First-principles data

According to DFT (r2SCAN), monoclinic cadmium metasilicate (+2% uniaxial strain along [010]) has a volume of 13 Å³ per atom. Experiment gives unstrained CdSiO3 (P21/c) a volume of 12.62 Å³/atom (293 K, diffraction).
At the DFT (r2SCAN) level, Ta$_6$TiV$_3$Ag$_2$ intermetallic in I4mm, no. 107 shows a volume of 17 Å³ per atom.